Simulation summary

With HSE06, we obtain for the (11-20) surface of NiCu3 (P-6m2) (6.2 Å film) (remark: doubtful: it includes the strain energy of another functional's geometry) a specific surface energy of 1.37 J/m^2.
Calculations on a neutral As antisite on the Sb site (As_Sb) (site 3 of 3) in monoclinic Al7As4Sb3 (Cm, #8) (28-atom cell) with HSE06 yield a computed largest eigenvalue gap in the neighborhood of the Fermi level of 1.375 eV and a computed E_gap (HOMO-LUMO) of 1.375 eV. Measurements on Al7As4Sb3 (alloy, F-43m) find a band gap of 1.64 eV (film, photocurrent spectrum).
Calculations on Fe8Ga (Immm) with HSE06 yield a computed bandgap of 0.00 eV.
With PBEsol, we obtain for the (11-20) trigonal UCu2As2 surface (P-3m1, #164) (6.0 Å film) a mean nearest-neighbor separation of 2.445 angstrom, a film thickness t from the outermost nuclear positions of 4.237 angstrom and a separation of the closest pair of atoms of 2.320 angstrom.
Calculations on Ti incorporated on the Sc sublattice (Ti_Sc) in orthorhombic Mg2ScPd (Cmcm, #63) (1 in 6) with PBEsol yield a density of states within about 0.4 eV of the Fermi energy of 0.707 states/eV per atom.
Calculations on Mo substituting for Bi (site 2 of 2) in Ca2Bi2O7 (Imma) (1 in 8) with PBEsol yield a ΔE_sub of -4.72 eV.
Calculations on the (0 1 0) monoclinic BaWN3 surface (C2/m, #12) (5.8 Å film) with HSE06 yield a computed bandgap of 1.39 eV.
Calculations on the (10-10) hexagonal Ca2Ag surface (P-62m, #189) (14.1 Å film) with PBEsol yield a work function Φ of 2.77 eV.
Calculations on tetragonal PuOF (P4/nmm, #129) with r2SCAN yield a largest local magnetic moment (spin contribution) of 4.404 μB.
With WC, we obtain for the (1 0 0) tetragonal ZrCoGe surface (P4/nmm, #129) (3.8 Å film) a work function Φ of 3.95 eV.
Calculations on a 2D slab of monoclinic Sb2SSeTe (C2/m, #12) (1 layer) with HSE06+D3(BJ) yield a computed lowest direct bandgap of 1.083 eV.
Calculations on a neutral H interstitial (H_i) in monoclinic Sr2WAgO6 (C2/m, #12) (30-atom cell) with BEEF-vdW yield a density of states within about 0.4 eV of the Fermi energy of 0.209 states/eV per atom.